First-principles data

monoclinic WSnO₅ (Cm, monoclinic)
functional: PBEsol
elastic Debye temperature: 422.5 K

Heusler FeCo₂Si
functional: r2SCAN
energy of formation: -0.4 eV per atom
observed: formation enthalpy -154 kJ/mol (powder, 298 K, high-temperature direct synthesis calorimetry)

monoclinic ordered Hf₀.₅Zr₀.₅GeO₄ (P2, monoclinic), -0.5% biaxial strain in the (100) plane
functional: PBEsol
volume: 12 Å³ per atom

rhombohedral AlCoO₃ (R3̄, rhombohedral), at 3 GPa
functional: PBEsol
remark: doubtful
hole mass (harmonic mean over directions): 4.178 m_e

CsCl-type RuZr
functional: PBEsol
volume: 17 Å³ per atom
observed: volume 17.21 Å³/atom (diffraction)

fcc iridium (Fm3̄m, cubic)
functional: vdW-DF2
volume: 16 Å³ per atom
observed: volume 14.15 Å³/atom (diffraction)

barium monoferrite (Fe₂BaS₄)
functional: PBE+U
calculated band gap: 1.4 eV

monoclinic GeSi₂N₄ (Pm, monoclinic)
functional: GFN1-xTB (tight binding)
volume: 12 Å³ per atom

rhombohedral ZrGeSi₄N₈ (R3m, rhombohedral), -1% biaxial strain in the (11-20) plane
functional: GFN1-xTB (tight binding)
volume: 10 Å³ per atom

tetragonal tungsten disulfide (I4̄2d, tetragonal)
functional: revTPSS
volume: 21 Å³ per atom
observed: WS2 (R3m): volume 17.74 Å³/atom (diffraction)

rhombohedral FeCo (R3̄m, rhombohedral), on the lattice of PtFe
functional: PBEsol
mean distance to the nearest neighbour: 2.660 Å
mean distance from the Co site to its 12 nearest neighbours: 2.674 Å

tetragonal ordered Mg₀.₅Zn₀.₅Cl₂ (P4̄m2, tetragonal), -1% uniaxial strain along [110]
functional: LDA
mean electron mass: 0.41 electron masses

hexagonal magnesium sulfide (P6₃mc, hexagonal)
functional: MS2
calculated smallest direct gap: 4.184 eV

Pd5TlSe (P4/mmm)
functional: PBEsol
density of states within about 0.2 eV of the Fermi level: 0.460 states/eV per atom

rhombohedral GeBiSbS₄ (R3m, rhombohedral), +2% biaxial strain in the (0001) plane
functional: LDA
volume: 23 Å³ per atom

trigonal AlInGaN₃ (P3m1, trigonal)
functional: AM05
volume: 10 Å³ per atom

rhombohedral In₂NAs (R3m, rhombohedral)
functional: PBEsol
density of states within about 0.2 eV of the Fermi level: 0.186 states/eV per atom
mean Fermi velocity: 3.812 10⁵ m/s

layered perovskite Sr2RuO4 (I4/mmm), -1.5% biaxial strain in the (001) plane
functional: PBEsol
strain normal to the (001) plane: 0.848 %

rhombohedral Re₃O₄ (R3̄m, rhombohedral)
functional: PBEsol
volume: 10 Å³ per atom

tetragonal bismuth oxychloride (P4/nmm, tetragonal), -2% uniaxial strain along [001]
functional: HSE06@PBE
calculated band gap: 3.6 eV
observed: unstrained BiOCl (P4/nmm): band gap 3.22 eV

Ge2Sb4Se3Te5 (R3m)
functional: optB88-vdW
calculated band gap: 0.0 eV

tetragonal SnHfO₄ (P4̄m2, tetragonal)
functional: PBE
volume: 12 Å³ per atom

trigonal NbTaTiC₃ (P3̄m1, trigonal), P-3m1 order with 33% unlike pairs
functional: revTPSS
density of states within about 0.4 eV of the Fermi level: 0.309 states/eV per atom

tetragonal Al₂CuNi (P4mm, tetragonal)
functional: PBE
density of states within about 0.2 eV of the Fermi level: 0.312 states/eV per atom
mean Fermi velocity: 6.797 10⁵ m/s